Computed values

Calculations on LaAt₃ (Cmcm, no. 63) with DFT-LDA yield an energy of formation of -1.55 eV/atom. With HSE12s, we obtain for scandium on the niobium site (Sc_Nb) in 2H-NbSe₂ (12.5% Sc) (remark: doubtful: the cells may differ in a second way, such as a distortion that only some of them made, so their differences needn't come from the stated change) a density of states within about 0.4 eV of the Fermi level of 0.344 states/eV per atom. With rVV10, we obtain for the (100) surface of TiSi (Cmmm) (5.4 Å film) a density of states within about 0.2 eV of the Fermi level of 0.984 states/eV per atom. With HSE06 hybrid DFT, we obtain for the (100) surface of Cd5Se3Te2 (I-4m2) (6.6 Å film) a calculated smallest direct gap of 2.029 eV. Measurements on CdSe0.6Te0.4 (hexagonal, P63mc) find a band gap of 1.55 eV (film, optical absorption).